## TiAl3 in Pmm2
MACE-MPA-0 (machine-learned potential) results
Debye temperature from elastic constants: 487.6 K
experiment: TiAl3 (I4/mmm): Debye temperature = 681 K (single crystal, 295 K, from elastic constants, ultrasonic velocities)